{"compound": "BaCuSnSe4", "space_group": "I4mm", "method": "SevenNet-l3i5 (machine-learned potential)", "remark": "without LO-TO splitting", "highest zone-center phonon frequency [cm-1]": 222}
{"compound": "In4GaAs3Sb2", "space_group": "Cm", "system": "(010) in-plane biaxial strain of +0.8%", "method": "PET-OMAD-S+D3(BJ) (machine-learned potential)", "volume [Å³/atom]": 28.6}
{"compound": "chalcopyrite copper aluminum disulfide", "space_group": "I-42d", "observed": "volume = 18.57 Å³/atom (diffraction)", "method": "AM05", "volume [Å³/atom]": 18.2}
{"compound": "β-tin nitride", "observed": "Sn3N4 (γ, spinel, Fd-3m): band gap = 1.55 eV", "method": "PBE0@PBE", "calculated band gap [eV]": 2.01}
{"compound": "SiSn", "space_group": "P6_3mc", "method": "SevenNet-0 (machine-learned potential)", "volume [Å³/atom]": 27.7}
{"compound": "SnGeSe2", "space_group": "R-3m", "method": "PBEsol+SOC", "volume [Å³/atom]": 23.8}
{"compound": "IrPdNi2Si2Ge2", "space_group": "Pm", "system": "(001) in-plane biaxial strain of +0.75%", "method": "PET-OMat-S (machine-learned potential)", "volume [Å³/atom]": 14.4}
{"compound": "HfV4C3", "space_group": "P6_3/mmc", "system": "+2% strain applied along the [0001] axis", "method": "GFN1-xTB (tight binding)", "remark": "doubtful: it relaxed to a cell whose proportions differ from the given one's by over 8%", "energy relative to the unstrained cell [meV/atom]": 3.085, "uniaxial stress, positive in tension [GPa]": 4.298}
{"compound": "BiSbO2Te2", "space_group": "Cmmm", "system": "pressure: 3 GPa", "method": "DFT-PBE", "density of states within about 0.2 eV of the Fermi level [states/eV per atom]": 0.340}
{"compound": "novgorodovaite (CaCH2O3Cl)", "system": "(001) in-plane biaxial strain of +2%", "method": "HSE06@PBE", "calculated band gap [eV]": 5.34}
{"compound": "L12 ScGa3", "space_group": "Pm-3m", "method": "DFT-PBEsol", "density of states within about 0.2 eV of the Fermi level [states/eV per atom]": 0.432, "shear modulus (Hill average) [GPa]": 44.22, "Young's modulus (Hill average) [GPa]": 112.8, "elastic constant C11 [GPa]": 147.6, "elastic constant C12 [GPa]": 51.47, "elastic constant C44 [GPa]": 41.83}
{"compound": "Ba3Mg2HgB3O9F3", "space_group": "R3", "method": "SevenNet-0 (machine-learned potential)", "shear modulus (Hill average) [GPa]": 18.91, "Young's modulus (Hill average) [GPa]": 52.06, "elastic constant C11 [GPa]": 100.6, "elastic constant C12 [GPa]": 68.12, "elastic constant C13 [GPa]": 45.85, "elastic constant C33 [GPa]": 112.0}
{"compound": "MgZnCr2O6", "space_group": "R3", "method": "PBE+U", "largest spin moment on one atom [μB]": 2.140}
{"compound": "Zn2SiGeP4", "space_group": "Pc", "system": "(010) in-plane biaxial strain of +1.2%", "method": "DFT-PBEsol", "volume [Å³/atom]": 19.6}
{"compound": "Ge3Si5C5Sn3", "space_group": "P3m1", "method": "DFT (LDA)", "remark": "doubtful: it includes the strain energy of another functional's geometry", "formation energy [eV/atom]": 0.42}
{"compound": "Ca2FeNbO6", "space_group": "P4/mmm", "method": "DFT-PBE", "calculated band gap [eV]": 0.00}
{"compound": "NbMo2GeSi5", "space_group": "Cm", "method": "DFT-PBEsol", "volume [Å³/atom]": 13.9}
{"compound": "SnPtSe4", "space_group": "P-3m1", "system": "+0.5% strain applied along the [11-20] axis", "method": "PBE+D3(BJ)", "volume [Å³/atom]": 22.5}
{"compound": "Ti2Ge2SeS", "space_group": "P4mm", "method": "DFT-PBEsol", "remark": "doubtful: it includes the strain energy of another functional's geometry", "formation energy [eV/atom]": -0.91}
{"compound": "Al5B2N7", "space_group": "R3m", "method": "DFT-PBEsol", "mean electron effective mass [m_e]": 0.39}
{"compound": "Ruddlesden-Popper strontium orthostannate", "space_group": "I4/mmm", "system": "(001) in-plane biaxial strain of +1%", "observed": "unstrained Sr2SnO4 (K2MgF4 type, I4/mmm): a = 4.037, c = 12.53 Å", "method": "DFT-r2SCAN", "lattice constant a [Å]": 4.103, "lattice constant c [Å]": 12.58, "density [g/cm³]": 5.613, "mean distance to the nearest neighbour [Å]": 2.153, "shortest distance from O to its first shell of neighbours [Å]": 2.052, "longest distance from O to its first shell of neighbours [Å]": 2.056}
{"compound": "PbMgSe2", "space_group": "P-6m2", "method": "rev-vdW-DF2", "density [g/cm³]": 4.851, "mean distance to the nearest neighbour [Å]": 2.666, "lattice constant a [Å]": 4.262, "lattice constant c [Å]": 16.95, "mean distance from the Mg site to its 3 nearest neighbours [Å]": 2.498}
{"compound": "BaRuO2S", "space_group": "P4/mmm", "method": "DFT-PBEsol", "formation energy [eV/atom]": -1.42}
{"compound": "HfWVC3", "space_group": "P-3m1", "system": "ordered, space group P-3m1, 0% unlike pairs", "method": "DFT-PBE", "density [g/cm³]": 11.71, "mean distance to the nearest neighbour [Å]": 2.176, "lattice constant a [Å]": 3.108, "lattice constant c [Å]": 15.23}
{"compound": "Y2In3AlN6", "space_group": "Cm", "method": "DFT-r2SCAN", "volume [Å³/atom]": 12.9}
{"compound": "HfRu2NiSi4", "space_group": "Pm", "method": "DFT-PBEsol", "density of states within about 0.2 eV of the Fermi level [states/eV per atom]": 0.331}
{"compound": "IrAgO3", "space_group": "Fd-3m", "method": "MACE-MPA-0 (machine-learned potential)", "formation energy [eV/atom]": -0.64}
{"compound": "magnesium titanate (MgTiO3)", "space_group": "I4/mcm", "system": "pressure: 4 GPa", "observed": "MgTiO3 (R-3) at ambient pressure: band gap = 3.7 eV (298 K)", "method": "DFT (LDA)", "calculated band gap [eV]": 2.06}
{"compound": "MnSnO3", "space_group": "R3c", "observed": "MnSnO3 (R-3): volume = 12.02 Å³/atom (diffraction)", "method": "PET-OMat-S (machine-learned potential)", "volume [Å³/atom]": 12.3}
{"compound": "WMoS2Se2", "system": "2D form, under an in-plane biaxial strain of +0.75%", "method": "DFT-PBEsol", "hole mass (harmonic mean over directions) [m_e]": 0.498, "energy relative to the unstrained cell [meV/atom]": 1.660, "mean in-plane stress, positive in tension [N/m]": 1.180}
{"compound": "PbCdTe2", "space_group": "R-3m", "system": "(0001) in-plane biaxial strain of +1.5%", "method": "DFT-PBEsol", "energy relative to the unstrained cell [meV/atom]": 2.456, "mean in-plane stress, positive in tension [GPa]": 0.930}
{"compound": "CaF2-type platinum dialuminide", "observed": "volume = 17.20 Å³/atom (diffraction)", "method": "PET-OMAD-S (machine-learned potential)", "volume [Å³/atom]": 17.1}